Task: estimate the DFT (r2SCAN) result for Sc5Hf2Ta3Os10 in I4/mmm (species: O2).
Answer: negative of the reaction energy for O$_2$ uptake 11.77 eV per molecule and first-step O$_2$ uptake by mass 0.6 %

Q: What does G0W0@r2SCAN (with r2SCAN's spin-orbit coupling added) give for cation-ordered orthorhombic ZnTiN$_2$?
A: The minimum vertical band gap from one-shot GW with spin-orbit coupling is 4.03 eV and the theoretical G0W0+SOC direct–fundamental gap difference is 0.42 eV.

Task: estimate the hybrid DFT (HSE06) result for Mg3Be4Te7 in P21.
Answer: theoretical band-gap energy 3.19 eV

Q: What does an estimate of Ce³⁺'s light (PBEsol ΔSCF and a learned potential's force constants, scaled to measurement) give for LaOI in I4/mmm, No. 139?
A: The predicted energy of the 5d–4f luminescence of Ce³⁺ is 3.14 eV.

Task: estimate the DFT (r2SCAN) result for NdPt$_4$In in F$\bar{4}$3m, No. 216.
Answer: theoretical density 15.39 g cm⁻³, formation energy with respect to competing phases -10 meV per atom and D(E$_F$) 0.54 per eV per atom

Task: estimate the DFT (r2SCAN) result for Zr$_3$N in R$\bar{3}$c, No. 167.
Answer: incompressibility 140 GPa

Task: estimate the r2SCAN+U+rVV10 result for Ag$_2$MnTeO$_6$ in Imma, No. 74.
Answer: theoretical density 6.61 g cm⁻³ and formation energy with respect to competing phases 55 meV per atom

Task: estimate the DD-r2SCANH with spin-orbit coupling result for alpha-CuGaO$_2$.
Answer: DD-r2SCANH minimum direct gap minus fundamental gap 1.29 eV

Q: What does DFT (r2SCAN) give for Sr$_2$Ag$_2$O$_5$ in P4$_2$/m, No. 84?
A: The theoretical density is 5.79 g cm⁻³, the formation energy with respect to competing phases is 70 meV per atom, the cohesive energy of the solid is 4.08 eV/atom and the D(E$_F$) is 0.34 per eV per atom.

Task: estimate the r2SCAN+rVV10 result for Ag2S in Cmcm.
Answer: shear elastic modulus 10 GPa and elastic modulus 29 GPa

Task: estimate the r2SCAN+rVV10 result for a (010)-oriented surface of NiRhBi$_4$ in P2$_1$/c, No. 14 (no spin).
Answer: γ$_{surf}$ 0.57 J/m2

Q: What does DFT (r2SCAN) give for CuSi2N3 in Cmc21?
A: The r2SCAN-calculated ε$_{inf}$ is 5.27.

Q: What does r2SCAN+rVV10 give for the (11-2) surface of GdBi7MnGe7Te20 in Cm?
A: The γ$_{surf}$ is 0.39 J/m2.

Q: What does DFT (r2SCAN) give for the (010) surface of NiZnAs in Pnma (no spin)?
A: The γ$_{surf}$ is 0.76 J/m2.

Task: estimate the DFT (r2SCAN) result for BaPtZn in P4/nmm.
Answer: cell volume per atom 25.2 Å^3/atom

Q: What does HSE06+D3 give for As$_2$Se$_3$ in C2, No. 5?
A: The theoretical band-gap energy is 0.94 eV.
Experiment gives As2Se3 (amorphous) an optical gap of 1.76 eV (Tauc plot).